Computed values

Within DFT-r2SCAN, the (210) surface of beta-brass (CuZn) (space group Pm-3m) is found to have a surface energy of 1.54 J/m2.

Within r2SCAN+U, monoclinic BaCu$_3$Si$_4$O$_{12}$ (space group C2/m, no. 12) is found to have a density of 4.47 g/cm³ and an energy above competing phases of 121 meV/atom.

tetragonal K$_4$BaTeBr$_4$ (space group I4/m, no. 87) was studied in DFT-HSE06, where its energy of formation equals -1.88 eV/atom.

orthorhombic K$_6$Ir$_2$O$_9$ (space group Cmcm, no. 63) was studied in DFT-r2SCAN, where its shear modulus equals 12 GPa and its Young's modulus equals 32 GPa.

the (110) half-Heusler NbFeSb surface (without spin polarization) was studied in DFT-r2SCAN, where its surface energy equals 2.12 J/m2.

Sc17Ti4Ta4C21 (space group P-1) was studied in DFT-r2SCAN, where its energy of formation equals -0.74 eV/atom.

the (0001) rhombohedral Mg$_3$SiPo surface (space group R$\bar{3}$m, no. 166) was studied in r2SCAN+rVV10, where its ionization energy equals 5.02 eV.

Within DFT-r2SCAN, the HfTiTaC2N (10-10) surface (space group No. 186) is found to have a surface energy of 2.43 J/m2.

Within an optimally tuned hybrid, pyrochlore AlF$_3$ is found to have a calculated band gap of 14.71 eV. As measured, AlF3 (R-3c) has a band gap of 11.0 eV (approximate value).

triclinic CuMn$_6$O$_{13}$ (space group P$\bar{1}$, no. 2) was studied in r2SCAN+U, where its shear modulus equals 47 GPa and its Young's modulus equals 118 GPa.

Within DFT-r2SCAN, Sc2InGe2 (space group P4/mbm) is found to have an energy of formation of -0.65 eV/atom.

orthorhombic NbCoAl (space group Cmcm, no. 63) was studied in DFT-r2SCAN, where its volume equals 14.2 Å³/atom.

Within r2SCAN+rVV10, cubic Ba$_{12}$In$_3$O$_4$ (space group Im$\bar{3}$, no. 204) is found to have a net moment of 0.00 μB/atom.

Re4C2N (space group P63/mmc) was studied in DFT-r2SCAN, where its density equals 17.44 g/cm³, its energy above competing phases equals 247 meV/atom, its cohesive energy equals 7.00 eV/atom and its states at Fermi level equals 0.35 per eV per atom.

Within DFT-r2SCAN, orthorhombic WMoGaB$_2$ (space group Pmmn, no. 59) is found to have a volume of 11.1 Å³/atom.

rhombohedral GeP$_2$S$_6$ (space group R3, no. 146) was studied in r2SCAN+rVV10, where its shear modulus equals 19 GPa and its Young's modulus equals 46 GPa.

Ac2AsP (space group R-3m) was studied in r2SCAN+rVV10, where its calculated least direct gap equals 0.45 eV.

orthorhombic BeCoAlO$_4$ (space group Pnma, no. 62) was studied in DFT-r2SCAN, where its bulk modulus equals 240 GPa.

Within DFT-HSE06, monoclinic NaHoTi$_2$O$_6$ (space group P2$_1$/m, no. 11) (remark: 4f levels left out) is found to have a calculated band gap of 3.88 eV.

hexagonal GaAl$_2$BC$_3$ (space group P6$_3$/mmc, no. 194) was studied in r2SCAN+rVV10, where its energy of formation equals -0.04 eV/atom.

Within DD-r2SCANH with spin-orbit coupling, Li2Al2W3TeO16 (space group P2) is found to have a calculated band gap of 5.45 eV.

CsNaMnAs2O6 (space group P21/c) was studied in r2SCAN+U, where its largest atomic moment equals 4.07 μB, its magnetisation equals 0.00 T and its lead of parallel spins over the best other order equals -2 meV per magnetic atom.

MgFe2O4 (space group R-3m) was studied in r2SCAN+U+rVV10, where its bulk modulus equals 143 GPa. In experiments on MgFe2O4 (alloy, Fd-3m), the bulk modulus is 176.3 GPa (ultrasonics at 300 MPa).

triclinic W$_{24}$N$_{47}$Cl (space group P1, no. 1) was studied in r2SCANh, where its energy of formation equals -0.24 eV/atom.

Within DFT-r2SCAN, a neutral O vacancy in FeGa7(BAs4O16)(AsO4)5 (space group C2) (O-rich) is found to have a defect formation energy of 2.23 eV.

HgZn2(SeH)Se2Cl (space group P21/m) was studied in HSE06+D3, where its net moment equals 0.00 μB/atom.

cubic CoRuGa$_2$ (space group Fm$\bar{3}$m, no. 225) was studied in DFT-r2SCAN, where its shear modulus equals 96 GPa and its Young's modulus equals 246 GPa.

Within DFT-r2SCAN, hexagonal YGa$_3$ (space group P6$_3$/mmc, no. 194) is found to have a net moment of 0.00 μB/atom.

Within DFT-r2SCAN, Na6O(PO4)(OH) (space group P213) is found to have a density of 2.26 g/cm³ and a cohesive energy of 3.99 eV/atom.

Within r2SCAN+U+rVV10, monoclinic CuGa$_3$O$_5$ (space group C2/m, no. 12) is found to have a volume of 10.8 Å³/atom.

Zr9SnTe17 (space group P3m1) was studied in DFT-r2SCAN, where its shear modulus equals 15 GPa and its Young's modulus equals 36 GPa.

Within DFT-r2SCAN, the (130) tetragonal Zr$_{19}$N$_{20}$ surface (space group I4/m, no. 87) is found to have a surface energy of 1.68 J/m2.